With r²SCAN, we obtain for Au<sub>2</sub>Ga<sub>2</sub>Sb [No. 194] a shear modulus G of 18 GPa and a Young's modulus of elasticity of 52 GPa. With r²SCAN, we obtain for Ca<sub>2</sub>Pd<sub>3</sub>Ge(11-26) surface [No. 166] a γ<sub>surf</sub> of 1.1 J m⁻². With HSE06, we obtain for Mg4Nb2O9 [P-3c1] a magnetization M of 0.0 μ_B/atom. With r²SCAN, we obtain for Mg<sub>16</sub>Hf<sub>7</sub>MoO<sub>32</sub> [No. 12] a bulk modulus B of 144 GPa. Calculations on a selenium interstitial in lutetium orthoaluminate perovskite with r²SCAN, against HSE06's band edges yield a donor depth below E<sub>c</sub> of 4.37 eV, an acceptor level above the VBM of 4.02 eV and a deepest defect level measured from the nearest band edge of 3.74 eV. Calculations on SrW2O6 [Pnma] with HSE06 yield a magnetization M of 0.1 μ_B/atom. Calculations on ZrCoAs(013) surface [No. 62] with r²SCAN yield a vacuum work function of 3.9 eV. With r²SCAN, we obtain for SrLaMnNbO<sub>6</sub>(011) surface [No. 7] (remark: may be polar) a γ<sub>surf</sub> of 1.2 J m⁻². With a search for surface states (r²SCAN), we obtain for ZrGeO<sub>4</sub> (zirconium orthogermanate) [No. 88] a calculated band gap narrowing due to unoccupied surface states of 0.00 eV, a calculated in-gap extent of occupied surface states above the bulk VBM of 0.11 eV and a calculated part of the energy gap E<sub>g</sub> taken up by surface states of 0.11 eV. Calculations on Sc<sub>2</sub>Ni<sub>2</sub>Ge<sub>3</sub> [No. 63] with r²SCAN yield a ρ of 6.42 g/cc, an energy relative to competing phases of 16 meV/atom, a crystal binding energy relative to isolated atoms of 4.85 eV/atom and a D(E<sub>F</sub>) of 0.44 per eV per atom. With r²SCAN, we obtain for LaB<sub>2</sub>O<sub>4</sub>F [No. 61] a ρ of 4.23 g/cc, an energy relative to competing phases of 17 meV/atom and a crystal binding energy relative to isolated atoms of 6.79 eV/atom. Calculations on ThSi2-type gadolinium disilicide with r²SCAN yield a formation energy from the elements of -0.6 eV/atom. Calculations on ordered Mg<sub>0.75</sub>Zn<sub>0.25</sub>Se [No. 215] with HSE06 with spin-orbit coupling where it matters, averaged at 300 K, over all directions yield an avg. m<sub>h</sub>* at the HSE06 level of 1.13 mₑ. With r²SCAN, we obtain for GdPtSn [P-62m] a shear modulus G of 57 GPa and a Young's modulus of elasticity of 146 GPa. With r²SCAN, we obtain for ZrZn<sub>3</sub>(221) surface [No. 221] a vacuum work function of 3.9 eV. With r²SCAN, we obtain for Co<sub>3</sub>Sn<sub>5</sub>Ge [No. 12] a calculated energy gap of 0.0 eV. With r²SCAN, we obtain for MnFeAs [No. 189] a shear modulus G of 48 GPa and a Young's modulus of elasticity of 120 GPa. With r²SCAN+rVV10, we obtain for ordered K<sub>0.5</sub>Li<sub>0.5</sub>F [No. 15] a shear modulus G of 18 GPa and a Young's modulus of elasticity of 47 GPa. Calculations on Ca2MgO3 [P-3m1] with PBE0 yield a V/N of 12 Å³/atom. With r²SCAN, we obtain for AuP(121) surface [No. 74] a γ<sub>surf</sub> of 0.7 J m⁻². With r²SCAN, we obtain for CsCl-type TiZn(210) surface a vacuum work function of 4.1 eV. Calculations on Ca3Co16MnO32 [P1] with r²SCAN+U (remark: the magnetic order is undecided) yield a magnetization M of 0.1 μ_B/atom. Calculations on LiScTe<sub>2</sub> [No. 164] with HSE06 yield a calculated energy gap of 1.2 eV. With HSE06, we obtain for CaB<sub>2</sub>C<sub>2</sub> [No. 140] a calculated minimum direct energy gap of 1.66 eV, a ρ of 2.70 g/cc and an energy relative to competing phases of -61 meV/atom. Calculations on Zr<sub>6</sub>CN [No. 163] with LDA yield a ρ of 6.73 g/cc, an energy relative to competing phases of 84 meV/atom and a D(E<sub>F</sub>) of 0.86 per eV per atom. With r²SCAN, we obtain for ordered GaTa<sub>0.125</sub>Nb<sub>0.875</sub>O<sub>4</sub>(101) surface [No. 8] a γ<sub>surf</sub> of 1.0 J m⁻². Calculations on ordered Hg<sub>0.5</sub>Cd<sub>0.5</sub>Se<sub>0.5</sub>S<sub>0.5</sub> [No. 160] with r²SCAN yield an optical dielectric constant calculated with r2SCAN of 9.38. With r²SCANh, we obtain for Mg<sub>16</sub>HfSn<sub>15</sub>O<sub>48</sub> [No. 146] a calculated energy gap of 4.6 eV. Calculations on Pd<sub>2</sub>B(110) surface [No. 58] with r²SCAN (remark: on (110), with the saddle 0.76 eV below the gas) yield an activation barrier E<sub>a</sub> for dissociative adsorption of H<sub>2</sub>S(g) calculated with the r2SCAN functional of 0.00 eV. Calculations on Ba<sub>12</sub>SrAu<sub>7</sub> [No. 148] with r²SCAN yield a magnetization M of 0.0 μ_B/atom. Calculations on Sc2Ta3Ge4 [P21/c] with r²SCAN+rVV10 yield a ρ of 9.86 g/cc, an energy relative to competing phases of -64 meV/atom, a crystal binding energy relative to isolated atoms of 6.20 eV/atom and a D(E<sub>F</sub>) of 0.38 per eV per atom. With r²SCAN, we obtain for FeScO<sub>3</sub> [No. 62] a maximum magnetic moment on an individual atom of 3.77 μB, a magnetisation μ<sub>0M</sub> of 0.00 T and a ferromagnetic stabilization energy relative to the lowest competing magnetic order of -269 meV per magnetic atom. When FeScO3 (R3c) is measured, the ordered moment is 3.71 μB (for Fe, 5 K, neutron powder diffraction).